| compound | symmetry | system | method | remark | result | experiment |
|---|---|---|---|---|---|---|
| BaSrTiPbO$_6$ | Pmm2, orthorhombic | +0.8% biaxial strain in the (001) plane | DFT-PBE | - | total energy per atom referenced to zero strain 1.247 meV per atom; mean biaxial stress (tension positive) 1.701 GPa | - |
| WSeO6 | P4mm | - | DFT (LDA) | - | mean atomic volume 12.5 A^3/atom | - |
| TiIrSi2 | P4/mmm | - | DFT-PBE | - | DOS within ~0.2 eV of E$_F$ 0.531 states/eV per atom; mean Fermi speed 4.226 10⁵ m/s | - |
| ordered Ga$_{0.75}$Al$_{0.25}$P$_{0.75}$As$_{0.25}$ | R3m, rhombohedral | +3% biaxial strain in the (0001) plane | DFT-PBEsol | - | total energy per atom referenced to zero strain 19.68 meV per atom; mean biaxial stress (tension positive) 4.912 GPa | - |
| ordered AlAs$_{0.5}$Sb$_{0.5}$ | R3m, rhombohedral | - | DFT (LDA) | - | mean atomic volume 25.3 A^3/atom | - |
| HfNbCN | P4/mmm, tetragonal | - | DFT-PBE | - | formation energy per atom -1.15 eV per atom | - |
| ordered GeS$_{0.5}$Se$_{0.5}$ | Pmc2$_1$, orthorhombic | -1.5% biaxial strain in the (001) plane | rev-vdW-DF2 | - | mean atomic volume 21.6 A^3/atom | - |
| Na3As-type Na$_3$Sb | - | -1.5% biaxial strain in the (0001) plane | DFT-PBEsol | - | directionally averaged hole effective mass (harmonic mean) 0.198 m₀; total energy per atom referenced to zero strain 3.462 meV per atom; mean biaxial stress (tension positive) -0.958 GPa | - |
| Li | Im-3m, cubic | - | DFT-r2SCAN | - | mean atomic volume 21.1 A^3/atom | volume 21.63 Å³/atom (293 K, diffraction) |
| CoNiSn$_2$ | Pnnm, orthorhombic | - | DFT-PBE | - | DOS within ~0.2 eV of E$_F$ 0.576 states/eV per atom | - |
| ordered Mg$_{0.75}$Cd$_{0.125}$Zn$_{0.125}$O | P2/m, monoclinic | +1.5% biaxial strain in the (010) plane | PET-MAD-S 1.6 (machine-learned potential) | - | mean atomic volume 10.1 A^3/atom | - |
| Na2MnF6 | P-3m1 | - | PBE+U | - | largest local spin magnetic moment μ$_{spin}$ 2.980 Bohr magnetons | - |
| SnSi3Ge4 | P3m1 | +4.5% shear strain between [0001] and [1-100] | optB88-vdW | - | theoretical electronic band gap 0.00 eV | - |
| LuIn$_2$GaO$_6$ | R3, rhombohedral | - | DFT-PBE | doubtful | mean atomic volume 12.6 A^3/atom | - |
| SnSi$_4$C$_3$Ge$_2$ | R3m, rhombohedral | - | r²SCAN+rVV10 | - | DOS within ~0.2 eV of E$_F$ 0.173 states/eV per atom | - |
| 1T-WS$_2$ | - | - | DFT-PBE | - | DOS within ~0.2 eV of E$_F$ 0.372 states/eV per atom; mean Fermi speed 4.455 10⁵ m/s | - |
| AgCuAl | P3m1, trigonal | - | DFT-PBEsol | - | DOS within ~0.2 eV of E$_F$ 0.295 states/eV per atom; mean Fermi speed 9.327 10⁵ m/s; shear modulus (VRH average) 38.98 GPa; Hill Young's modulus E$_H$ 105.5 GPa; elastic modulus C$_{11}$ 173.9 GPa; elastic modulus C$_{12}$ 98.97 GPa | - |
| FePtNi$_2$ | R-3m, rhombohedral | - | EAM (force field) | - | shear modulus (VRH average) 51.85 GPa; Hill Young's modulus E$_H$ 140.6 GPa; elastic modulus C$_{11}$ 257.1 GPa; elastic modulus C$_{12}$ 132.9 GPa; elastic modulus C$_{13}$ 102.7 GPa; elastic modulus C$_{33}$ 268.9 GPa | - |
| ZrSe$_2$ | - | nanosheet, +1.2% uniaxial strain along a shortest lattice vector | GFN1-xTB (tight binding) | - | total energy per atom referenced to zero strain 0.839 meV per atom; σ$_{2D}$ (uniaxial, tensile positive) 0.519 N/m | - |
| ScPb2TaO6 | Amm2 | +2% biaxial strain in the (001) plane, other dimensions held | PET-OMat-S (machine-learned potential) | - | lowest zone-center optical phonon frequency (negative if imaginary) 36.07 cm⁻¹ | - |
| ordered W$_{0.5}$Mo$_{0.5}$S$_2$ | - | nanosheet | DFT-r2SCAN | - | CBM depth below vacuum 4.25 eV | - |
| ordered MgHf$_{0.5}$Zr$_{0.5}$O$_3$ | P4/mmm, tetragonal | - | SevenNet-l3i5+D3(BJ) (machine-learned potential) | - | formation energy per atom -2.55 eV per atom | - |
| ordered In$_{0.75}$Ga$_{0.25}$Se$_{0.5}$S$_{0.5}$ | P3m1, trigonal | at 3 GPa | PET-MAD-S 1.6+D3(BJ) (machine-learned potential) | - | lowest zone-center optical phonon frequency (negative if imaginary) 28.07 cm⁻¹ | - |
| Pd3Cd3P2 | Pm | - | DFT-PBEsol | - | electronic density of states at the Fermi level N(E$_F$) 0.456 states/eV per atom | - |
| ordered AlP$_{0.25}$As$_{0.75}$ | Amm2, orthorhombic | - | DFT-PBE | - | formation energy per atom -0.52 eV per atom | - |
| IrFe2Ni | P3m1 | - | DFT-r2SCAN | - | DOS within ~0.2 eV of E$_F$ 1.176 states/eV per atom; spin polarisation near the Fermi level -50.59 %; largest local spin magnetic moment μ$_{spin}$ 2.997 Bohr magnetons | - |
| Sc6AlB2Sb | P4/mmm | - | DFT-PBE | - | DOS within ~0.2 eV of E$_F$ 0.325 states/eV per atom | - |
| ordered Cu$_2$Sn$_{0.5}$Si$_{0.5}$O$_4$ | P2/m, monoclinic | -1.5% biaxial strain in the (001) plane | DFT-PBE | - | maximum first-shell Sn–neighbour separation r$_{max}$ 2.219 Å; relative change in the (001) interplanar spacing 1.188 % | - |
| GaAlSb2 | R3m | -2.25% uniaxial strain along [0001], other dimensions held | SevenNet-l3i5 (machine-learned potential) | - | lowest zone-center optical phonon frequency (negative if imaginary) 39.88 cm⁻¹ | - |
| KAuS | Cmcm, orthorhombic | -2.4% uniaxial strain along [001] | GW (G0W0@PBE) | - | theoretical min. direct gap 3.360 eV | - |
| Si$_5$C$_3$ | Pm, monoclinic | - | DFT-r2SCAN | - | DOS within ~0.2 eV of E$_F$ 0.121 states/eV per atom | - |
| TaO$_2$F | P4/mmm, tetragonal | - | PET-MAD-S 1.6 (machine-learned potential) | - | mean atomic volume 15.1 A^3/atom | - |